{"formula": "rhombohedral Mo₃CP₂", "sg": "R32, #155", "case": "B_C, sublattice concentration 1/4", "xc": "DFT (LDA)", "remark": "doubtful: it includes the strain energy of another functional's geometry", "substitution energy [eV]": -0.93}
{"formula": "orthorhombic MnCoPtNi (110)", "sg": "Pmm2, #25", "case": "6.4 Å thick", "xc": "DFT (PBEsol)", "net magnetic moment [μB per atom]": 1.63}
{"formula": "monoclinic Ta₅VC₆", "sg": "C2/m, #12", "xc": "PET-MAD-S 1.6 (machine-learned potential)", "formation energy [eV per atom]": -0.71}
{"formula": "tetragonal V₂CN", "sg": "P4/mmm, #123", "case": "Ta_V (next to 4 C and 2 N), sublattice concentration 1/16", "xc": "DFT (r2SCAN)", "density of states within about 0.4 eV of the Fermi level [states/eV per atom]": 0.644}
{"formula": "In2NP", "sg": "P3m1", "case": "(11-20) surface, 5.7 Å film", "xc": "PBE+D3(BJ)", "electron affinity [eV]": 4.56}
{"formula": "orthorhombic Al₄CO₄", "sg": "Cmc2₁, #36", "case": "N_O (site 3 of 3), sublattice concentration 1/16", "xc": "DFT (PBEsol)", "net spin moment of the cell [μB]": 1, "largest spin moment on one atom [μB]": 0.406}
{"formula": "trigonal HfZr₂CN₂", "sg": "P3m1, #156", "case": "H_N (next to 3 Hf and 3 Zr), sublattice concentration 1/8", "xc": "DFT (PBEsol)", "substitution energy [eV]": 2.87}
{"formula": "monoclinic WTeSe", "sg": "C2/m, #12", "case": "freestanding sheet, 1 ML", "xc": "PBE+D3(BJ)", "hole mass (harmonic mean over directions) [m_e]": 0.457}
{"formula": "alpha-SnO", "sg": "P4/nmm", "case": "sheet, 1 layer", "xc": "vdW-DF-cx", "electron affinity [eV]": 2.52, "observed": "SnO (P4/nmm): electron affinity = 3.8 eV (printed film about 4 nm thick, UPS)"}
{"formula": "NbMo₂", "case": "slab model of the (10-10) surface, approximately 12 Å thick, {211} in cubic notation", "xc": "DFT (LDA)", "work function [eV]": 4.24}
{"formula": "L12 Fe₃Ga (111)", "case": "8.4 Å thick", "xc": "DFT (PBE)", "mean distance to the nearest neighbour [Å]": 2.529, "distance between the film's outermost nuclei [Å]": 6.849, "shortest distance between two atoms [Å]": 2.508}
{"formula": "rhombohedral TiTaC₂ (11-20)", "sg": "R-3m, #166", "case": "6.2 Å thick", "xc": "DFT (PBEsol)", "work function [eV]": 4.09}
{"formula": "monoclinic NbW₃Ti₂C₆", "sg": "C2/m, #12", "xc": "DFT (PBEsol)", "remark": "without LO-TO splitting", "highest zone-center phonon frequency [cm⁻¹]": 709}
{"formula": "tetragonal perovskite PbTiO₃", "xc": "DFT (LDA)", "volume [Å³ per atom]": 12.0, "observed": "volume = 12.63 Å³/atom (diffraction)"}
{"formula": "monoclinic VMoH (010)", "sg": "Cm, #8", "case": "7.9 Å thick", "xc": "DFT (PBE)", "surface energy [J/m²]": 2.58}
{"formula": "rhombohedral Hf₅C₃N₂", "sg": "R-3m, #166", "case": "V_Hf⁰ (next to 6 N), 30-atom simulation cell", "xc": "DFT (PBE)", "remark": "doubtful: it relaxed to a cell whose proportions differ from the given one's by over 8%", "density of states within about 0.4 eV of the Fermi level [states/eV per atom]": 0.107}
{"formula": "rhombohedral ordered Sn₀.₅Ge₀.₂₅Si₀.₂₅", "sg": "R3m, #160", "xc": "SCAN", "formation energy [eV per atom]": 0.11}
{"formula": "tetragonal Sc₂S₂Se (100)", "sg": "I-4m2, #119", "case": "7.5 Å thick", "xc": "PBE0", "ionization potential [eV]": 6.52}
{"formula": "orthorhombic ordered Hf₀.₅Zr₀.₅O₂ (010)", "sg": "Pmmn, #59", "case": "3.6 Å thick", "xc": "DFT (PBEsol)", "electron affinity [eV]": 2.63}
{"formula": "SiS2", "case": "(110) film, about 14 Å thick, with Te for the outermost S", "xc": "DFT (PBE)", "mean distance to the nearest neighbour [Å]": 2.162, "height between the outermost atoms [Å]": 14.61, "distance from a replaced site to the nearest atom of the rest of the film [Å]": 2.309}
{"formula": "hexagonal MoNiP", "sg": "P-62m, #189", "case": "Co_Ni, sublattice concentration 1/9", "xc": "DFT (PBEsol)", "lattice constant a [Å]": 5.775, "lattice constant c [Å]": 3.725, "mean distance from the doped site to its 12 nearest neighbours [Å]": 2.553, "change in volume per atom [%]": -0.142}
{"formula": "tetragonal W₂Ga₅ (100)", "sg": "P4/mbm, #127", "case": "9.1 Å thick", "xc": "DFT (PBEsol)", "mean distance to the nearest neighbour [Å]": 2.595, "distance between the film's outermost nuclei [Å]": 8.421, "shortest distance between two atoms [Å]": 2.492}
{"formula": "trigonal SnSeTe (11-20)", "sg": "P3m1, #156", "case": "4.1 Å thick", "xc": "DFT (PBEsol)", "work function [eV]": 4.74}
{"formula": "chalcopyrite In₀.₅Ga₀.₅P", "xc": "PET-OMat-S (machine-learned potential)", "volume [Å³ per atom]": 23.5}
{"formula": "rock-salt ScN", "sg": "Fm-3m", "case": "Ta substituting for Sc, 1 in 16", "xc": "PBE+rVV10L", "density of states within about 0.4 eV of the Fermi level [states/eV per atom]": 0.112}
{"formula": "LiF (110)", "case": "4.3 Å thick", "xc": "DFT (PBE)", "ionization potential [eV]": 6.85, "observed": "LiF (Fm-3m): ionisation energy = 12 eV (approximate value, top of F 2p valence band)"}
{"formula": "orthorhombic ordered InTe₀.₅S₀.₅ (110)", "sg": "Pmn2₁, #31", "case": "7.8 Å thick", "xc": "HSE06@PBE", "electron affinity [eV]": 4.47}
{"formula": "orthorhombic InAlGaN₃", "sg": "Pmm2, #25", "case": "V_Ga⁰, 24-atom simulation cell", "xc": "DFT (PBE)", "net spin moment of the cell [μB]": 3, "largest spin moment on one atom [μB]": 0.532}
{"formula": "tetragonal ScAg₂", "sg": "I4/mmm, #139", "xc": "MS2", "density of states within about 0.4 eV of the Fermi level [states/eV per atom]": 0.392}
{"formula": "hcp Ni", "sg": "P63/mmc", "case": "(0001) surface, 8.0 Å film", "xc": "DFT (PBE)", "computed band gap [eV]": 0.00, "observed": "bulk Ni (phase not stated): band gap = 0 eV (a metal, no gap)"}
{"formula": "anatase (TiO₂)", "case": "(110) slab, 4.0 Å thick", "xc": "DFT (PBEsol)", "mean distance to the nearest neighbour [Å]": 1.822, "distance between the film's outermost nuclei [Å]": 2.795, "shortest distance between two atoms [Å]": 1.782}
{"formula": "TiSnO4", "sg": "I41/a", "xc": "rigid-ion Morse (force field)", "volume [Å³ per atom]": 11.5}